Calculated properties

According to GFN1-xTB (tight binding), In2Ga3AlP6 (Cm) has a VRH shear modulus G of 34.70 GPa, an E_VRH of 89.57 GPa, a Voigt-Reuss-Hill Poisson ratio ν_VRH of 0.291, an estimated Vickers hardness (empirical correlation) of 5.239 GPa, a vL (polycrystal) of 5.507 km s⁻¹ and a shear sound speed (polycrystalline) of 2.991 km s⁻¹.
At the SevenNet-0 (machine-learned potential) level, ordered Sc0.75In0.25N (R-3m) shows a VRH shear modulus G of 88.27 GPa, an E_VRH of 227.0 GPa, an elastic tensor component C11 of 313.8 GPa, an elastic tensor component C12 of 123.0 GPa, an elastic tensor component C13 of 104.4 GPa and an elastic tensor component C33 of 300.1 GPa.
According to PET-OMat-S (machine-learned potential), ordered Mg0.5Cd0.25Hg0.25Te (Cm) has a VRH shear modulus G of 11.98 GPa, an E_VRH of 32.28 GPa, a Voigt-Reuss-Hill Poisson ratio ν_VRH of 0.347, a vL (polycrystal) of 3.167 km s⁻¹, a shear sound speed (polycrystalline) of 1.533 km s⁻¹ and a θD from the mean sound velocity of 156.1 K.
According to PET-OMat-S (machine-learned potential), NaPdSi2 (Cmcm) has a VRH shear modulus G of 16.76 GPa, an E_VRH of 46.24 GPa, a Voigt-Reuss-Hill Poisson ratio ν_VRH of 0.380, a vL (polycrystal) of 4.550 km s⁻¹, a shear sound speed (polycrystalline) of 2.005 km s⁻¹ and a θD from the mean sound velocity of 254.9 K.
According to SevenNet-0 (machine-learned potential), CuAu-ordered GaP0.5As0.5 has a VRH shear modulus G of 29.72 GPa, an E_VRH of 77.83 GPa, an elastic tensor component C11 of 108.1 GPa, an elastic tensor component C12 of 38.97 GPa, an elastic tensor component C13 of 53.30 GPa and an elastic tensor component C33 of 106.5 GPa.
At the MACE-MPA-0 (machine-learned potential) level, KRu2S6 (Fd-3m) shows a VRH shear modulus G of 4.41 GPa, an E_VRH of 12.80 GPa, an elastic tensor component C11 of 51.43 GPa, an elastic tensor component C12 of 40.47 GPa, an elastic tensor component C44 of 3.81 GPa and a Voigt-Reuss-Hill Poisson ratio ν_VRH of 0.452.
At the PET-OMat-S (machine-learned potential) level, Cd3PbSe4 (Pm-3m) shows a VRH shear modulus G of 26.63 GPa, an E_VRH of 68.50 GPa, an elastic tensor component C11 of 102.0 GPa, an elastic tensor component C12 of 29.17 GPa and an elastic tensor component C44 of 21.55 GPa.
At the EAM (force field) level, TiAg3 (Pm-3m) shows a VRH shear modulus G of 30.92 GPa, an E_VRH of 84.76 GPa, an elastic tensor component C11 of 129.2 GPa, an elastic tensor component C12 of 99.42 GPa, an elastic tensor component C44 of 50.14 GPa and a Voigt-Reuss-Hill Poisson ratio ν_VRH of 0.371.
According to PET-OMat-S (machine-learned potential), PtCoSi2 (Pmn2_1) has a VRH shear modulus G of 81.15 GPa, an E_VRH of 211.9 GPa, a Voigt-Reuss-Hill Poisson ratio ν_VRH of 0.306, a vL (polycrystal) of 5.536 km s⁻¹, a shear sound speed (polycrystalline) of 2.928 km s⁻¹ and a θD from the mean sound velocity of 408.2 K.
According to r2SCAN, InGaO3 (P6_3/mmc) has a VRH shear modulus G of 83.00 GPa, an E_VRH of 218.4 GPa, an elastic tensor component C11 of 298.2 GPa, an elastic tensor component C12 of 161.9 GPa and an elastic tensor component C13 of 140.8 GPa.
According to MACE-MPA-0 (machine-learned potential), TaNb5N6 (P3m1) has a VRH shear modulus G of 42.67 GPa, an E_VRH of 120.3 GPa, an elastic tensor component C11 of 272.2 GPa, an elastic tensor component C12 of 198.6 GPa, an elastic tensor component C13 of 185.3 GPa and an elastic tensor component C33 of 319.1 GPa.
According to PBEsol, CsSnBrI2 perovskite (P4/mmm) has a VRH shear modulus G of 8.88 GPa, an E_VRH of 23.13 GPa, an elastic tensor component C11 of 46.35 GPa, an elastic tensor component C12 of 4.21 GPa, an elastic tensor component C13 of 6.14 GPa and an elastic tensor component C33 of 49.66 GPa.
According to rigid-ion Morse (force field), CaZnO2 (P3m1) has a VRH shear modulus G of 8.96 GPa, an E_VRH of 26.03 GPa, an elastic tensor component C11 of 106.7 GPa, an elastic tensor component C12 of 71.58 GPa, an elastic tensor component C13 of 82.90 GPa and an elastic tensor component C33 of 169.2 GPa.
According to SevenNet-0 (machine-learned potential), ordered Cd0.25Zn0.75Se (P-43m) (on the lattice of CdZn3S4) has a VRH shear modulus G of 11.00 GPa, an E_VRH of 31.86 GPa, an elastic tensor component C11 of 110.3 GPa, an elastic tensor component C12 of 98.41 GPa and an elastic tensor component C44 of 16.56 GPa.
According to PBEsol, Ca3SbN (Pm-3m) has a VRH shear modulus G of 53.05 GPa, an E_VRH of 124.0 GPa, an elastic tensor component C11 of 134.7 GPa, an elastic tensor component C12 of 26.08 GPa and an elastic tensor component C44 of 52.24 GPa.
At the LDA level, PbCaSn2O6 (P4/mmm) shows a VRH shear modulus G of 90.63 GPa, an E_VRH of 232.2 GPa, an elastic tensor component C11 of 335.6 GPa, an elastic tensor component C12 of 98.57 GPa and an elastic tensor component C13 of 97.04 GPa.
When ZnS (P63mc) is measured, the shear modulus is 33.3 GPa (single crystal), the Young's modulus is 87.3 GPa (single crystal), the C11 is 124 GPa (wurtzite (2H), single crystal, 298 K), the C12 is 66.3 GPa and the C13 is 45 GPa (single crystal, ultrasonic). At the PBEsol+D3 level, wurtzite ZnS (P6_3mc) shows a VRH shear modulus G of 35.11 GPa, an E_VRH of 92.94 GPa, an elastic tensor component C11 of 136.3 GPa, an elastic tensor component C12 of 68.23 GPa and an elastic tensor component C13 of 53.78 GPa.
At the GFN1-xTB (tight binding) level, In4NPAs2 (I-4) shows a VRH shear modulus G of 18.01 GPa, an E_VRH of 49.13 GPa, an elastic tensor component C11 of 79.96 GPa, an elastic tensor component C12 of 51.94 GPa, an elastic tensor component C13 of 51.21 GPa and an elastic tensor component C33 of 74.60 GPa.
Measurements on Fe (Fm-3m) find a Young's modulus of 120 GPa (austenite (fcc), 1185 K, dynamic technique), a C11 of 154 GPa (fcc, 1428 K), a C12 of 122 GPa (fcc, 1428 K) and a C44 of 77 GPa (fcc, 1428 K). Measurements on Fe (Im-3m) find a shear modulus of 78 GPa (polycrystal, 300 K). According to SevenNet-l3i5 (machine-learned potential), fcc Fe (remark: doubtful: the cell is unstable against strain in DFT) has a VRH shear modulus G of 68.73 GPa, an E_VRH of 173.7 GPa, an elastic tensor component C11 of 138.8 GPa, an elastic tensor component C12 of 114.0 GPa and an elastic tensor component C44 of 174.1 GPa.
According to PET-OMat-S (machine-learned potential), ZrSiC2 (Pm) has a VRH shear modulus G of 125.4 GPa and an E_VRH of 304.1 GPa.
At the SevenNet-l3i5 (machine-learned potential) level, LuTaO4 (Cmmm) shows a VRH shear modulus G of 81.23 GPa and an E_VRH of 212.6 GPa.
According to PET-OMat-S (machine-learned potential), HfSiC2 (Pm) has a VRH shear modulus G of 132.5 GPa and an E_VRH of 320.0 GPa.
At the PET-OMAD-S (machine-learned potential) level, ZrMoCN (R3m) shows a VRH shear modulus G of 145.0 GPa, an E_VRH of 366.7 GPa, an elastic tensor component C11 of 447.6 GPa, an elastic tensor component C12 of 169.3 GPa, an elastic tensor component C13 of 174.8 GPa and an elastic tensor component C33 of 403.8 GPa.
At the PET-MAD-S 1.6 (machine-learned potential) level, CuNb (Cmcm) shows a VRH shear modulus G of 43.04 GPa, an E_VRH of 118.8 GPa, a Voigt-Reuss-Hill Poisson ratio ν_VRH of 0.380, a vL (polycrystal) of 5.033 km s⁻¹, a shear sound speed (polycrystalline) of 2.216 km s⁻¹ and a θD from the mean sound velocity of 303.2 K.
At the Stillinger-Weber (force field) level, ZnHgSTe (R3m) shows a VRH shear modulus G of 23.82 GPa, an E_VRH of 63.66 GPa, an elastic tensor component C11 of 99.97 GPa, an elastic tensor component C12 of 49.97 GPa, an elastic tensor component C13 of 45.31 GPa and an elastic tensor component C33 of 102.2 GPa.
At the PBE level, Ga2AlP3 (P3m1) shows a VRH shear modulus G of 49.72 GPa, an E_VRH of 123.1 GPa, an elastic tensor component C11 of 153.4 GPa, an elastic tensor component C12 of 45.69 GPa and an elastic tensor component C13 of 36.19 GPa.
As measured, unstrained MgO (Fm-3m) has a Young's modulus of 303.4 GPa (ceramic). As measured, unstrained MgO (rock salt, Fm-3m) has a shear modulus of 130.3 GPa (single crystal, 300 K, Brillouin light scattering with XRD). According to PBEsol+D3, B3 MgO (on the lattice of ZnO) has a VRH shear modulus G of 37.12 GPa, an E_VRH of 101.6 GPa, an elastic tensor component C11 of 144.7 GPa, an elastic tensor component C12 of 120.2 GPa and an elastic tensor component C44 of 74.62 GPa.
Experiment gives ZnTe (F-43m) a shear modulus of 23.5 GPa, a Young's modulus of 60 GPa (polycrystal, 298 K), a C11 of 71.3 GPa (cubic), a C12 of 40.7 GPa (cubic) and a C44 of 31.15 GPa (cubic, single crystal, 298 K, constant E). At the PBEsol level, ZnTe (F-43m) shows a VRH shear modulus G of 24.46 GPa, an E_VRH of 63.26 GPa, an elastic tensor component C11 of 72.10 GPa, an elastic tensor component C12 of 40.35 GPa and an elastic tensor component C44 of 32.69 GPa.
According to MACE-MPA-0 (machine-learned potential), Sc2PN (P4/mmm) has a VRH shear modulus G of 86.49 GPa, an E_VRH of 213.0 GPa, an elastic tensor component C11 of 230.0 GPa, an elastic tensor component C12 of 113.5 GPa, an elastic tensor component C13 of 45.65 GPa and an elastic tensor component C33 of 319.1 GPa.
At the SevenNet-l3i5 (machine-learned potential) level, Zr4AlN3 (P6_3/mmc) shows a VRH shear modulus G of 77.33 GPa, an E_VRH of 204.1 GPa, an elastic tensor component C11 of 296.4 GPa, an elastic tensor component C12 of 136.3 GPa, an elastic tensor component C13 of 134.8 GPa and an elastic tensor component C33 of 293.5 GPa.
According to MACE-MPA-0 (machine-learned potential), CaZr2Pb2 (P4/nmm) has a VRH shear modulus G of 16.98 GPa, an E_VRH of 45.98 GPa, an elastic tensor component C11 of 57.21 GPa, an elastic tensor component C12 of 52.99 GPa, an elastic tensor component C13 of 38.54 GPa and an elastic tensor component C33 of 102.9 GPa.
At the PBEsol level, ordered ZnSe0.5Te0.5 (P2) shows a VRH shear modulus G of 30.38 GPa and an E_VRH of 78.38 GPa.